First-principles data

Task: estimate the GW (G0W0@LDA) result for tetragonal KCuTiN2 (P-4m2, #115) ((001)-plane biaxial strain: -0.5%).
Answer: computed band gap 1.72 eV

Task: estimate the HSE06@PBE result for a free-standing 2D crystal of indium monoselenide (+1% in-plane biaxial strain).
Answer: computed band gap 2.37 eV

Q: What does r2SCAN give for CuAu-I ordered InGaAs2 (P-4m2) (+3% uniaxial strain along [110], other dimensions held)?
A: The computed band gap is 0.00 eV.
Experiment gives Ga0.5In0.5As (alloy) a band gap of 0.8 eV (polycrystal, 100 K, direct, n = 5e16 to 2.5e18 cm-3, photoconductivity).

Q: What does LDA give for orthorhombic MnFe2Ni3 (Pmma, #51)?
A: The computed band gap is 0.00 eV.

Q: What does PBE give for trigonal InAl2N3 (P3m1, #156) (+1% strain applied along the [11-20] axis)?
A: The computed band gap is 1.08 eV.

Task: estimate the HSE06@PBE result for rhombohedral NaInS2 (R-3m, #166).
Answer: computed band gap 2.78 eV
When it is measured, the band gap is 2.3 eV.

Task: estimate the PBE result for rhombohedral nitinol (R-3m, #166) (at a pressure of 9 GPa).
Answer: computed band gap 0.00 eV
Measurements on TiNi (phase not stated) at ambient pressure find a band gap of 0 eV (metallic, no gap).

Q: What does PBEsol give for rhombohedral nickel oxide (R-3m, #166) ((11-20)-plane biaxial strain: -2.4%)?
A: The computed band gap is 0.69 eV.
Experiment gives unstrained NiO (R-3m) a band gap of 4.0 eV (powder, O K-edge x-ray emission and absorption).